First-principles data

formula	symmetry	system	functional	remark	result	measured
intermetallic AlCu	R-3m, No. 166	-	vdW-DF-cx	-	mean density of states in a window of roughly ±0.2 eV centred on E$_{F}$ 0.343 states/eV per atom; Fermi velocity averaged over the Fermi surface 8.986 10⁵ m/s	-
monoclinic ordered Ga0.25In0.25Al0.5N	#10	keeping the ScInAl2N4 lattice	DFT (LDA)	-	calculated lowest direct bandgap 1.327 eV	-
Ba$_{3}$BPO$_{3}$	P6$_{3}$/mmc, No. 194	-	DFT-PBEsol	without LO-TO splitting	highest optical phonon frequency at Γ 1185 1/cm	-
FeCoB (iron cobalt boride)	Amm2, No. 38	+1.5% uniaxial strain along [100]	DFT-PBE	-	net magnetization 0.99 Bohr magnetons per atom	-
Pb$_{2}$BiNbO$_{6}$ (lead bismuth niobium oxide)	Amm2, No. 38	-	DFT-PBEsol	-	E$_{f}$ -1.66 eV atom⁻¹	-
Mg$_{2}$Zn$_{5}$O$_{7}$ (magnesium zinc oxide)	R3m, No. 160	+1% biaxial strain in the (10-10) plane	DFT-r2SCAN	-	energy difference ΔE with respect to the unstrained lattice 1.415 meV per atom; average of the two in-plane principal stresses (tension taken as positive) 1.973 GPa	-
InSc$_{3}$O$_{6}$ (indium scandium oxide)	R3, No. 146	-	DFT-PBEsol	-	E$_{f}$ -3.12 eV atom⁻¹	-
Ge$_{3}$Si$_{5}$	Pmm2, No. 25	+3% biaxial strain in the (001) plane, other dimensions held	DFT-r2SCAN	-	calculated lowest direct bandgap 0.576 eV	-
intermetallic CuNi	P-6m2, No. 187	-	DFT (LDA)	-	average volume per atom 10.4 Å3/atom	-
intermetallic Pd$_{2}$AgSn$_{2}$	P3m1, No. 156	-	DFT-PBE	-	mean density of states in a window of roughly ±0.2 eV centred on E$_{F}$ 0.349 states/eV per atom	-
EuPbSeTe	R3m, No. 160	-1.5% biaxial strain in the (0001) plane	DFT-PBEsol	-	average volume per atom 30.3 Å3/atom	-
alpha2-trititanium aluminide	-	-	WC	-	E$_{f}$ -0.30 eV atom⁻¹	formation enthalpy -100 kJ/mol
SnSiC$_{2}$	P3m1, No. 156	on the lattice of PbSiC2	MACE-MPA-0 (machine-learned potential)	-	elastic stiffness c44 64.83 GPa	-
MgSiP2	R-3m	-	DFT-PBE	-	average volume per atom 16.8 Å3/atom	MgSiP2 (I-42d): volume 20.65 Å³/atom (diffraction)
GeSi$_{2}$N$_{4}$	Pm, No. 6	at 10 GPa	DFT-PBE	-	calculated bandgap energy 3.99 eV	-
InAlP$_{2}$ (indium aluminum phosphide)	P3m1, No. 156	-	PBEsol+D3(BJ)	-	average volume per atom 22.6 Å3/atom	-
Zr$_{5}$C$_{3}$Si$_{2}$	R-3m, No. 166	at 12 GPa	DFT-r2SCAN	-	average volume per atom 14.7 Å3/atom	-
aluminium oxychloride	Pmmn, No. 59	+2% uniaxial strain along [100], other dimensions held	MACE-MPA-0+D3(BJ) (machine-learned potential)	-	energy difference ΔE with respect to the unstrained lattice 3.752 meV per atom; σ$_{uniaxial}$ (tensile > 0) 3.767 GPa	-
intermetallic VMo$_{2}$Mn$_{6}$Ni$_{3}$	R-3m, No. 166	-	DFT-PBE	-	E$_{f}$ 0.06 eV atom⁻¹	-
rock salt gallium(III) arsenide	Fm-3m, No. 225	-	DFT-PBE	-	average volume per atom 19.7 Å3/atom	GaAs (F-43m): volume 22.59 Å³/atom (diffraction)
Ga2AlP2Sb	Imm2	-	HSEsol	-	calculated lowest direct bandgap 1.391 eV	-
GaAlPSb	R3m, No. 160	-2.25% biaxial strain in the (0001) plane	DFT-PBEsol	-	relative change in the (0001) interplanar spacing 1.154 %	-
BaMgSe$_{2}$ (barium magnesium selenide)	R-3m, No. 166	at 6 GPa	DFT-PBE	-	relative volume variation -10.07 %	-
PbCdGeS4	I-4	-1.2% biaxial strain in the (001) plane	PET-OMat-S (machine-learned potential)	-	energy difference ΔE with respect to the unstrained lattice 0.610 meV per atom; average of the two in-plane principal stresses (tension taken as positive) -0.266 GPa	-
hexagonal InGaO$_{3}$	P6$_{3}$/mmc, No. 194	-	PET-OMAD-S (machine-learned potential)	-	average volume per atom 11.6 Å3/atom	volume 11.42 Å³/atom (diffraction)
TiTaWCo9	P4mm	-	SevenNet-0 (machine-learned potential)	-	lowest optical phonon frequency at Γ (imaginary shown as negative) 75.72 1/cm	-
PZT 50/50	Pmm2, No. 25	-	DFT-PBEsol	doubtful	m$_{e}$* 1.00 m_e	-
Sn$_{3}$S$_{5}$Se	P3m1, No. 156	-2.25% biaxial strain in the (0001) plane	PET-OMAD-S+D3(BJ) (machine-learned potential)	-	average volume per atom 21.0 Å3/atom	-
HfZrO4	I41/a	-	DFT (LDA)	-	calculated lowest direct bandgap 4.243 eV	-
Pb$_{3}$HfZrTiO$_{9}$	P3m1, No. 156	-	GLLB-SC	-	hole conductivity effective mass (directional harmonic mean) 0.849 m_e	-
Pb2Si4As3P3	-	sheet	DFT (LDA)	doubtful	conduction band minimum below the vacuum level 4.49 eV	-
Mg2SnSiN4	I-4	-	DFT (LDA)	-	average volume per atom 11.9 Å3/atom	-